DFT results

LuScCu2O2Se2 (P4mm)
functional: DFT-r2SCAN
optical absorption threshold at 10 per micron: 2.290 eV
optical reflectivity at a wavelength of 589 nm: 29.62 %
589 nm refractive index: 3.378
193 nm refractive index: 2.435
k (193 nm): 2.105

MgLi2SiS4 (I-42m), on the lattice of MgLi2SiSe4
functional: DFT-HSE06
optical absorption threshold at 10 per micron: 4.840 eV
optical reflectivity at a wavelength of 589 nm: 11.37 %
589 nm refractive index: 2.018
k (589 nm): 0.000
193 nm refractive index: 2.544
k (193 nm): 1.017

Na2CdGeS4 (Pmn21)
functional: DFT-PBEsol
optical absorption threshold at 10 per micron: 3.233 eV
optical reflectivity at a wavelength of 589 nm: 18.31 %
589 nm refractive index: 2.495
193 nm refractive index: 2.103
k (193 nm): 1.547

stannite Cu2ZnGeS4, shear strain of +4.5% between the [001] and [100] directions
functional: DFT-HSE06
optical absorption threshold at 10 per micron: 2.511 eV
optical reflectivity at a wavelength of 589 nm: 24.85 %
589 nm refractive index: 2.974
k (589 nm): 0.191
193 nm refractive index: 2.579
k (193 nm): 1.437
measured: unstrained Cu2ZnGeS4 (I-4): refractive index = 2.65 (at 886 nm, variable-angle spectroscopic ellipsometry)

BaCdNH (P63mc)
functional: DFT-HSE06
optical absorption threshold at 10 per micron: 3.248 eV
optical reflectivity at a wavelength of 589 nm: 22.16 %
589 nm refractive index: 2.779
k (589 nm): 0.017
193 nm refractive index: 1.801
k (193 nm): 1.347

Sr4GeSeI2 (P2/m)
functional: optB88-vdW
optical absorption threshold at 10 per micron: 1.330 eV
optical reflectivity at a wavelength of 589 nm: 28.54 %
589 nm refractive index: 2.809
k (589 nm): 1.102
193 nm refractive index: 1.808
k (193 nm): 1.562

orthorhombic AgAlO2, +1.5% [010] uniaxial strain, lateral dimensions fixed
functional: DFT-PBEsol
optical absorption threshold at 10 per micron: 3.443 eV
optical reflectivity at a wavelength of 589 nm: 13.46 %
589 nm refractive index: 2.139
k (589 nm): 0.185
193 nm refractive index: 2.030
k (193 nm): 0.883

NaCuSe (Cmme), +2% biaxial strain in the (001) plane
functional: DFT-HSE06
optical absorption threshold at 10 per micron: 3.991 eV
optical reflectivity at a wavelength of 589 nm: 15.69 %
589 nm refractive index: 2.312
k (589 nm): 0.000
193 nm refractive index: 1.958
k (193 nm): 1.598